DFT results

With GGA-PBE, we obtain for hydrogen at 265 °C in tungsten with 20 ppm added zirconium an activation energy for migration of 0.159 eV and a binding energy to the trap of 0.268 eV. Calculations on Sr in 20 nm of Ga17In19N36 with VASP (HSE06 on PBE+U geometries) yield a trap level above the valence band edge of 0.8015 eV, an electron capture barrier of 0.0414 eV and a log10 of the Shockley–Read–Hall lifetime of -9.50 s. Calculations on H|Ge6|CN at +1.5% strain with 8×10¹² electrons per cm² with r²SCAN yield a Stark-induced change in the band gap of -104 meV. Calculations on intermetallic MoAl3 [Immm] with r²SCAN yield a calculated density of 4.91 g/cm³, an E_hull (compound itself excluded from the hull) of 44 meV/atom, a cohesion energy of 4.41 eV/atom and a DOS at EF of 0.33 per eV per atom. With r²SCAN, we obtain for intermetallic LaAcAl6 [P-6m2] a volume of 23 A^3/atom. With r²SCAN, we obtain for gadolinium copper oxide (GdCuO3) [R-3c] a magnetic moment of 0.0 μB per atom. Calculations on ThSF2 [Pmmn] with r²SCAN yield a volume of 16 A^3/atom. With VASP (RPBE), we obtain for the Pd3Au/Pt(111) surface (T = 250 °C) a minimum energy change for swapping with a second-layer atom of 0.05 eV, a ΔE_ads(CO) of -1.39 eV, a M–CO stretching frequency of atop CO of 436 cm-1 and a ν_C–O (on-top CO) of 2067 cm-1. Calculations on BaPTe3 [P21/c] with r²SCAN+rVV10 yield a calculated density of 5.23 g/cm³, an E_hull (compound itself excluded from the hull) of 16 meV/atom and a cohesion energy of 3.52 eV/atom. Calculations on SiH2(NMe2)2, 200 °C with B3LYP-D3(BJ) saddle energies with OrbMol vibrations in transition-state theory yield a log₁₀ S (selectivity for oxide) of 7.32. Experimentally, CaLu2O4 (Pnma) has a volume of 13.29 Å³/atom (diffraction). Calculations on calcium lutetium oxide (CaLu2O4) [Pnma] with r²SCAN yield a volume of 13 A^3/atom. Calculations on Sr6Sb2O11 [P1] with r²SCAN yield a magnetic moment of 0.0 μB per atom.